CdHgZn2S4 (#8), uniaxial strain ε = -0.75% along [010] / DFT-PBEsol (remark: doubtful) / total (electronic + ionic) dielectric constant: 11.5
LuGa2N3 (#44) / AM05 / hole conductivity effective mass (directional harmonic mean): 1.305 m₀
ZnIn4P4S (#160) / DFT-PBEsol / average electron effective mass: 0.06 m₀
K4CdN2 (R-3m) / PET-OMAD-S (machine-learned potential) / bulk modulus: 24 GPa
V2CrMoPt8 (Fmmm) / r2SCAN+rVV10 (remark: not the ground state; doubtful) / atomic volume: 14.5 A^3/atom
Sc2GeS (#166) / PET-MAD-S 1.6 (machine-learned potential) / bulk modulus: 80 GPa
YZrCo3Al (#160) / PET-OMat-S (machine-learned potential) / highest zone-center phonon frequency of the computed cell: 401.0 cm-1 / Zr2Co3Al–Y2Co3Al mixing energy (R-3m endmembers as reference): 23.73 meV atom⁻¹
AuAlO2 (#33) / DFT-PBEsol / total (electronic + ionic) dielectric constant: 7.8
fluorine (F) (#176), at a pressure of 4 GPa / HSE06+D3 / frequency of the lowest Γ-point optical mode (negative values denote imaginary frequencies): -61.83 cm-1
Ni2PdSn (#123) / hybrid DFT (HSE06) / calculated band gap: 0.00 eV
orthorhombic silicon disulfide, uniaxial strain ε = +3% along [100] / PBEsol+D3(BJ) (remark: doubtful: it relaxed to a cell whose proportions differ from the given one's by over 8%) / calculated lowest direct band-gap energy E_dir: 2.687 eV
Ti3Pt (#223) / optB86b-vdW / atomic volume: 15.7 A^3/atom; vs experimental value: volume 15.91 Å³/atom (diffraction)
MgCd3Se4 (#215) / MACE-MPA-0 (machine-learned potential) / ΔE_f: -0.79 eV/atom
WPtCu (#129), biaxially strained by -2% in the (110) plane / hybrid DFT (HSE06) / atomic volume: 14.0 A^3/atom
Hf4ZnInN2 (P-6m2) / DFT-PBEsol / frequency of the lowest Γ-point optical mode (negative values denote imaginary frequencies): 50.32 cm-1 / phonon resistivity ρ_ph perpendicular to c at T = 300 K: 39.81 μΩ·cm / ρ_ph(300 K) along c: 64.46 μΩ·cm / e-ph coupling constant: 0.393 / average distance an electron travels between collisions at 300 K: 6.087 nm
hcp indium / DFT-PBEsol / Debye temperature from elastic wave velocities: 74.30 K; vs experimental value: In (I4/mmm): Debye temperature 108 K (low-temperature value)
MgCd2AsClI2 (Pm) / DFT (r2SCAN) / lattice parameter a: 7.414 Å / b: 4.411 Å / cell parameter along the c axis: 7.451 Å / density ρ: 4.180 g/cm³ / mean distance to the closest neighbouring atom: 2.622 Å / lattice parameter β (conventional cell): 91.44 deg
LaScInN3 (#44) / DFT-PBEsol / atomic volume: 14.4 A^3/atom
Al5As2Sb3 (R3m) / DFT (r2SCAN) / atomic volume: 26.8 A^3/atom
Al3BAs3Sb (P3m1) / DFT-PBEsol / calculated band gap: 0.00 eV
SrCaNI (#186) / DFT (r2SCAN) / total (electronic + ionic) dielectric constant: 14.0
ScRhTe (F-43m) / DFT (r2SCAN) / bulk modulus: 120 GPa
Na2CdPbS2Se2 (#42) / hybrid DFT (HSE06) / calculated lowest direct band-gap energy E_dir: 1.303 eV
1T-hafnium disulfide, ε = +3.6% along [1-100], all other strain components zero / rev-vdW-DF2 / E(ε) − E(0): 11.80 meV atom⁻¹ / uniaxial stress (+ tensile, − compressive): 4.817 GPa
Sc3Ir2In (#123) / DFT (r2SCAN) / phonon resistivity ρ_ph perpendicular to c at T = 300 K: 20.67 μΩ·cm / ρ_ph(300 K) along c: 16.04 μΩ·cm / e-ph coupling constant: 0.240
GeSi5 (P3m1) / MN15 / calculated lowest direct band-gap energy E_dir: 3.338 eV
stannite copper manganese tin selenide (#121), biaxially strained by +1% in the (001) plane / DFT-PBEsol / atomic volume: 23.0 A^3/atom
Mg2Zn3CdS2Se4 (P1) / hybrid DFT (HSE06) / calculated lowest direct band-gap energy E_dir: 2.854 eV
Fe6SbSi (#123) / DFT-PBEsol / density ρ: 8.648 g/cm³ / mean distance to the closest neighbouring atom: 2.444 Å / lattice parameter a: 3.964 Å / cell parameter along the c axis: 5.924 Å / average Sb-site bond length (14 nearest neighbors): 2.675 Å
CdIn2SiO6 (R3), +2.25% biaxial strain in the (0001) plane, other dimensions held / hybrid DFT (HSE06) / calculated lowest direct band-gap energy E_dir: 2.909 eV
InB2P2Sb (#156) / BEEF-vdW / bulk modulus: 83 GPa
LaYBi2 (R-3m), +1% biaxial strain in the (10-10) plane, other dimensions held / DFT-PBEsol / frequency of the lowest Γ-point optical mode (negative values denote imaginary frequencies): 81.20 cm-1